First-principles data

Co3ScB (Pm-3m)
functional: HISS
remark: doubtful
elastic constant C11: 447.2 GPa
elastic constant C12: -58.50 GPa
elastic constant C44: -241.3 GPa

Na2TeCl4I2 (I4/m)
functional: DD-r2SCANH
computed smallest direct gap: 1.926 eV

Zn2Pb2CdSe5 (R3m)
functional: PBEsol
volume: 28.9 Å³ per atom

Al2Ga3N5 (Imm2)
functional: r²SCAN
computed band gap: 3.07 eV
experiment: Al0.4Ga0.6N (alloy, wurtzite, P63mc): band gap = 4.22 eV (film, 295 K, optical transmission)

VCu2NaSe4 (P-42m)
functional: r²SCAN
remark: doubtful
mean electron effective mass: 2.70 electron masses

NiYLiSi (F-43m)
functional: PBEsol
mean electron effective mass: 0.73 electron masses

Sn7Ge (Cm), at 6 GPa
functional: r²SCAN
lattice constant a: 16.38 Å
lattice constant b: 4.393 Å
lattice constant c: 7.608 Å
density: 6.181 g/cm³
mean distance to the nearest neighbour: 2.662 Å
shortest distance from Ge to its first shell of neighbours: 2.600 Å

In5P2As2Sb (I-4m2)
functional: PBEsol
remark: without LO-TO splitting
highest zone-center phonon frequency: 299 cm⁻¹

PdV (Pm-3m)
functional: PBEsol
volume: 14.5 Å³ per atom

GaIn2Au (R3m)
functional: PET-OMAD-S (machine-learned potential)
bulk modulus: 57 GPa

thortveitite-type In2Ge2O7 (C2/m)
functional: PBEsol
volume: 13.0 Å³ per atom
experiment: volume = 12.54 Å³/atom (diffraction)

aluminum nitride (F-43m), -3% biaxial strain parallel to (001)
functional: WC
volume: 10.2 Å³ per atom
experiment: unstrained AlN (P63mc): volume = 10.43 Å³/atom (diffraction)

Ga2AuBaSi (I4mm)
functional: PBEsol
density of states within about 0.2 eV of the Fermi level: 0.427 states/eV per atom
shear modulus (Hill average): 30.15 GPa
Young's modulus (Hill average): 79.28 GPa
elastic constant C11: 92.17 GPa
elastic constant C12: 64.65 GPa
elastic constant C13: 55.68 GPa

Hg3SnSTe3 (Pmm2)
functional: N12
formation energy: -0.06 eV per atom

PtHf2S4Se2 (P3m1)
functional: PET-OMat-S+D3(BJ) (machine-learned potential)
shear modulus (Hill average): 29.66 GPa
Young's modulus (Hill average): 72.57 GPa
elastic constant C11: 141.8 GPa
elastic constant C12: 32.95 GPa
elastic constant C13: 16.41 GPa
elastic constant C33: 44.31 GPa

CrRh (P4/mmm)
functional: MACE-MPA-0 (machine-learned potential)
bulk modulus: 185 GPa